Calculated properties

Crystal  Space group  System  Theory  Remark  Result  experiment
CoTi₄Zr  P4/mmm, No. 123  substitutional Hf impurity at the Zr site, site fraction 1/4  DFT (PBEsol)  -  substitution energy 0.06 eV  -
Cu₂GaInSe₂Te₂  C2, No. 5  -  HISS+SOC  -  theoretical smallest direct gap 1.194 eV  -
As₆Ga₅In  P4̄m2, No. 115  neutral Ga vacancy (site 2 of 3), 24-atom cell, chemical potentials of the pure elements  PET-OMAD-S (machine-learned potential)  -  formation energy 3.14 eV  -
barium titanium sulfide (BaTiS₃)  P4mm, No. 99  -  DFT (r2SCAN)  -  lattice constant a 4.803 Å; lattice constant c 4.901 Å; density 4.133 g/cm³; mean distance to the nearest neighbour 2.542 Å; mean distance from Ti to its 6 nearest neighbours 2.426 Å  -
CLiNS  Pnma, No. 62  (010) face, 9.1 Å thin film  hybrid DFT (HSE06)  -  ionization potential 6.80 eV  -
epsilon-Fe₃Ge  -  -  DFT (PBEsol)  -  lattice constant a 5.057 Å; lattice constant c 4.144 Å; density 8.689 g/cm³; mean distance to the nearest neighbour 2.482 Å; shortest distance between two atoms 2.467 Å  a = 5.169, c = 4.222 Å (diffraction)
Ba₂Bi₂Sr  P3̄m1, No. 164  -  DFT-LDA  -  formation energy -0.94 eV per atom  -
Ir₃LaMg₃Y₂  Amm2, No. 38  (010) face, 12.5 Å thin film  DFT (PBEsol)  -  surface energy 1.35 J/m²  -
F₆InVZn  P312, No. 149  -  DFT (r2SCAN)  -  volume 16.0 Å³ per atom  -
H₂INa  P2₁/m, No. 11  2D form, number of layers: 3  HSE06+D3  -  cleavage energy 0.09 J/m²  -
CN₃Nb₃Ti  Pm3̄m, No. 221  neutral C vacancy, 32-atom cell, chemical potentials of the pure elements  DFT (PBEsol)  doubtful  formation energy -0.21 eV  -
AlNi₆Ti₅  Immm, No. 71  -  r2SCAN-L  -  density of states within about 0.4 eV of the Fermi level 1.093 states/eV per atom  -
Cd₅S₆SeZn₂  R3m, No. 160  neutral S vacancy (site 3 of 6), calculated in a cell of 42 atoms  DFT-LDA  -  theoretical widest gap near the Fermi level 1.002 eV; theoretical gap between filled and empty levels 1.002 eV  -
Nb4N5  I4/m  -  v2-sregTM  -  density of states within about 0.4 eV of the Fermi level 0.240 states/eV per atom  -
CoPdPt₄  P4/mmm, No. 123  -  DFT (r2SCAN)  -  net magnetic moment 0.64 μB per atom  -
C₂Ge₂TiV₃  P3m1, No. 156  -  hybrid DFT (HSE06)  -  density of states within about 0.4 eV of the Fermi level 0.397 states/eV per atom  -